Simulation summary

Task: estimate the GGA-PBEsol result for ScAlCO in P63mc.
Answer: calculated band gap 1.2 eV

Q: What does GGA-PBEsol give for K2Mg2SbBi in P4mm?
A: The softest optical mode frequency at q = 0 (negative if unstable) is 64.02 1/cm.

Task: estimate the r²SCAN result for CoNi2Pt3Cu6 in C2/m.
Answer: D_calc 12.60 g/cc, ⟨dNN⟩ 2.527 Å, a 4.562 Å, length of lattice vector b 7.903 Å, cell length c 8.492 Å and cell angle beta (conventional cell) 100.4 °

Q: What does SevenNet-l3i5 (machine-learned potential) give for intermetallic La2GdPb9 in P-3m1?
A: The ΔHf is -0.4 eV per atom.

Q: What does GGA-PBEsol give for intermetallic Mo2NbRu2Cu in P4mm?
A: The Poisson's ratio (Hill) is 0.333, the longitudinal sound speed in the polycrystalline material is 5.925 km s⁻¹, the shear sound speed (polycrystalline) is 2.965 km s⁻¹ and the Debye temperature (elastic) is 406.8 K.

Task: estimate the SCAN result for zirconium titanium carbide (ZrTi5C6) in P-3m1 (remark: doubtful: it includes the strain energy of another functional's geometry).
Answer: ΔHf -1.0 eV per atom

Q: What does MS-B86bl give for zirconium niobium molybdenum nitride (ZrNbMoN3) in P6322?
A: The mean density of states in a window of roughly ±0.4 eV centred on EF is 0.299 states/eV per atom.

Task: estimate the GGA-PBEsol result for AgCuCdGeSe4 in I-4.
Answer: GH 19.10 GPa, Young's modulus E in the Hill approximation 51.91 GPa, elastic stiffness coefficient c11 78.65 GPa, elastic stiffness coefficient c12 55.17 GPa, elastic stiffness coefficient c13 53.10 GPa and elastic stiffness coefficient c33 72.30 GPa

Task: estimate the HSE result for hafnium zirconate in C2/m (same cell size and shape as HfTiO4).
Answer: calculated lowest direct band-gap energy E_dir 6.180 eV

Task: estimate the MACE-MPA-0 (machine-learned potential) result for scandium tungsten oxide (Sc6WO12) in R-3 (remark: without LO-TO splitting).
Answer: highest optical phonon frequency at Γ 820 1/cm

Task: estimate the SevenNet-l3i5+D3(BJ) (machine-learned potential) result for lithium silver zirconium selenide (LiAg3ZrSe4) in P-43m.
Answer: longitudinal sound speed in the polycrystalline material 2.973 km s⁻¹, shear sound speed (polycrystalline) 1.411 km s⁻¹ and Debye temperature (elastic) 161.4 K

Task: estimate the BLYP+D3(BJ) result for NaN3 in R-3m.
Answer: volume 14 Å³/atom

Task: estimate the r2SCAN+D3(BJ) result for indium aluminum selenide (InAl3Se4) in P63mc (pressurized to 1.5 GPa).
Answer: volume strain εV -4.497 %

Task: estimate the MACE-MPA-0 (machine-learned potential) result for sodium indate in I-42d (remark: doubtful: it relaxed to a cell whose proportions differ from the given one's by over 8%).
Answer: volume 16 Å³/atom

Task: estimate the r²SCAN result for strontium hafnium sulfide (Sr2HfS4) in Pbam (+1% [010] uniaxial strain, lateral dimensions fixed).
Answer: calculated lowest direct band-gap energy E_dir 1.907 eV

Q: What does DFT-LDA give for TaRuSb in F-43m (+3.6% uniaxial strain along [001])?
A: The E(ε) − E(0) is 13.74 meV/atom and the applied uniaxial stress (σ > 0 for tension) is 6.678 GPa.

Task: estimate the GGA-PBEsol result for barium titanium platinum oxide (Ba2TiPtO6) in Fm-3m (remark: doubtful).
Answer: ⟨ε∞⟩ 7.787 and polarization-averaged long-wavelength refractive index 2.791

Task: estimate the HSE result for intermetallic MgZr3 in I4/mmm ((001) in-plane biaxial strain of +0.75%).
Answer: average Fermi velocity 2.729 10⁵ m/s, E(ε) − E(0) 1.164 meV/atom and avg. in-plane stress (+ = tension) 1.116 GPa

Q: What does HSE give for Ga3AlN2As2 in R3m?
A: The ΔHf is -0.2 eV per atom.

Q: What does PBE0 give for antimony selenide iodide in P3m1?
A: The calculated band gap is 2.1 eV.
Measurements on SbSeI (SbSI type, Pnma) find a band gap of 1.61 eV.

Q: What does HSE03 give for intermetallic SrPt2ZnAl in I-4m2?
A: The mean density of states in a window of roughly ±0.2 eV centred on EF is 0.336 states/eV per atom.

Q: What does HSE give for Co6Zn3Si2Ge in Cmmm?
A: The volume is 11 Å³/atom.

Task: estimate the GGA-PBEsol result for intermetallic BaRhAl2 in R-3m (remark: without LO-TO splitting).
Answer: highest optical phonon frequency at Γ 357 1/cm

Task: estimate the r²SCAN result for YRu2GeSi in I4mm (remark: doubtful: the average over energy may be far from the value at the Fermi level itself, and can even change the other way).
Answer: mean density of states in a window of roughly ±0.2 eV centred on EF 0.462 states/eV per atom

Q: What does rigid-ion Morse (force field) give for wurtzite ZnO in P63mc (+2.4% biaxial strain in the (10-10) plane, other dimensions held) (remark: without LO-TO splitting)?
A: The highest optical phonon frequency at Γ is 614 1/cm.
As measured, ZnO (P63mc) has a highest zone-centre phonon of 552 cm⁻¹ (the silent B1 mode, at 10 K, by inelastic neutron scattering, on a single crystal).

Q: What does GGA-PBEsol give for Ba3HfZrTiO9 in P3m1?
A: The volume is 14 Å³/atom.

Task: estimate the GGA-PBEsol result for strontium indium tin oxide (SrIn2SnO6) in R3 (same cell size and shape as CaIn2SnO6) (remark: without LO-TO splitting).
Answer: highest optical phonon frequency at Γ 655 1/cm

Task: estimate the r2SCAN+SOC result for iridium lead germanide (Ir2PbGe) in P-6m2.
Answer: energy relative to the composition-weighted average of IrPb and IrGe in their P63/mmc forms 65.82 meV/atom

Task: estimate the rVV10 result for titanium(I) fluoride in R-3m (remark: doubtful: the average over energy may be far from the value at the Fermi level itself, and can even change the other way).
Answer: mean density of states in a window of roughly ±0.2 eV centred on EF 0.366 states/eV per atom and average Fermi velocity 1.486 10⁵ m/s

Q: What does SOGGA11 give for silver orthothiophosphate in P-43m ((111) in-plane biaxial strain of +0.5%)?
A: The calculated lowest direct band-gap energy E_dir is 1.566 eV.
In experiments on unstrained Ag3PS4 (Pmn21), the band gap is 2.43 eV (powder, diffuse reflectance).

Task: estimate the TPSS result for Al3BN2P2 in P-4m2 ((001) in-plane biaxial strain of +1.6%).
Answer: E(ε) − E(0) 4.291 meV/atom and avg. in-plane stress (+ = tension) 3.290 GPa

Q: What does HISS+SOC give for PbZn4S3Se2 in C2/m?
A: The calculated lowest direct band-gap energy E_dir is 1.457 eV.